At the PET-OMat-S (machine-learned potential) level, anatase TiO2 in I41/amd (under biaxial strain of -3% in the (110) plane) (remark: without LO-TO splitting) shows a highest Γ-point phonon frequency of 628 cm^-1. Experimentally, unstrained TiO2 (anatase, I41/amd) has a highest zone-centre phonon of 639 cm⁻¹ (powder, Raman).
According to GW (G0W0@PBEsol), Ge3C5 in P-43m has a theoretical band gap of 1.85 eV.
At the DFT (PBEsol) level, Y2O2Se in I4/mmm (at a pressure of 6 GPa) shows a unit-cell parameter a of 3.725 angstrom, a c of 11.65 angstrom, a crystal density of 5.933 g cm⁻³, a mean nearest-neighbour distance of 2.378 angstrom, a shortest Se–neighbor distance in the first coordination shell of 3.183 angstrom and a first-shell Se bond distance (max.) of 4.039 angstrom.
According to GW (G0W0@PBE), GaAl2PAs2 in P3m1 (under biaxial strain of -1.2% in the (0001) plane) has a theoretical smallest valence-to-conduction band gap at the same k-point of 2.458 eV.
At the DFT (PBE) level, TbMn2FeAl9 in C2/m shows a cell volume per atom of 15.1 A^3/atom.
According to DFT (r2SCAN), ZrSe2 in P-3m1 has a theoretical smallest valence-to-conduction band gap at the same k-point of 1.232 eV. When it is measured, the smallest direct gap is 1.61 eV.
At the DFT (LDA) level, monoclinic ZrO2 in P21/c shows a unit-cell parameter a of 5.062 angstrom, a cell length b of 5.159 angstrom, a c of 5.225 angstrom, a crystal density of 6.082 g cm⁻³, an angle β between the conventional lattice vectors a and c of 99.47 ° and a first-shell Zr bond distance (max.) of 2.220 angstrom. Experiment gives it a = 5.148, b = 5.203, c = 5.316 Å (on the paper's own axes) and a density of 5.68 g/cm³ (α, monoclinic, 293 K).
According to DFT (r2SCAN), TiNbCN in Cm has a shortest Ti–neighbor distance in the first coordination shell of 2.111 angstrom and a first-shell Ti bond distance (max.) of 2.198 angstrom.
According to rev-vdW-DF2, BP in P-6m2 (under biaxial strain of -1% in the (0001) plane) has a lowest ω_opt(Γ) (< 0 if imaginary) of 42.48 cm^-1.
According to DFT (PBEsol), wurtzite GaN in P63mc has a cell volume per atom of 11.4 A^3/atom. In the lab, it shows a volume of 11.52 Å³/atom (diffraction).
According to DFT (PBEsol), ZnCl2 in Pna21 (uniaxial strain ε = -1.6% along [010]) has a strain energy Es of 0.290 meV atom⁻¹ and a σ (uniaxial, tension positive) of -0.108 GPa.
At the WC level, ilmenite-type MnSnO3 (+2.25% shear, axes [11-20] and [0001]) (remark: not the ground state) shows a net magnetization of 1.00 Bohr magnetons per atom.
At the DFT (PBEsol) level, TiGeO4 in P-4m2 (remark: doubtful: it includes the strain energy of another functional's geometry) shows a ΔHf of -2.27 eV atom⁻¹.
According to GFN1-xTB (tight binding), AgCuCl2 in P3m1 (+2.4% biaxial strain in the (0001) plane) has a lowest ω_opt(Γ) (< 0 if imaginary) of 39.95 cm^-1.
At the r2SCAN+D3(BJ) level, Ag3CuCl2Br2 in R-3m shows an average electron effective mass of 0.25 mₑ.
At the DFT (PBEsol) level, CaAgGaSb2 in P3m1 (under biaxial strain of -0.5% in the (10-10) plane) shows a cell volume per atom of 26.0 A^3/atom.
At the GFN1-xTB (tight binding) level, GeSi2N4 in Pm (-3% biaxial (100) strain at constant perpendicular cell length) shows an average electron effective mass of 0.85 mₑ.
According to DFT (r2SCAN), InAlN2 in P3m1 (at a pressure of 4.5 GPa) has a cell volume per atom of 12.6 A^3/atom.
According to DFT (r2SCAN), Ti5S8 in C2/m has a DOS near EF (about ±0.4 eV) of 0.534 states/eV per atom.
According to DFT (PBE), VHfTaC3 in P3m1 has a DOS near EF (about ±0.4 eV) of 0.338 states/eV per atom and a ΔE relative to the P-3m1 ordered structure (33% unlike pairs) of -1.318 meV atom⁻¹.
According to DFT (PBE), La2ScAl3S9 in Cmmm (at 6 GPa) has a cell volume per atom of 19.0 A^3/atom.
According to MACE-MPA-0 (machine-learned potential), ZrSiO4 in Cm has a ΔHf of -3.06 eV atom⁻¹. In the lab, ZrSiO4 (zircon, I41/amd) shows a formation enthalpy of -2035.5 kJ/mol, or -3.5161 eV/atom (298 K, drop solution calorimetry).
At the DFT (PBEsol) level, Rh in Fm-3m shows a cell volume per atom of 13.6 A^3/atom. As measured, Rh (Fm-3m) has a volume of 13.75 Å³/atom (diffraction).
At the PET-OMAD-S (machine-learned potential) level, Ta3Si in P42/n (uniaxial strain ε = +1.6% along [001]) shows a cell volume per atom of 16.6 A^3/atom.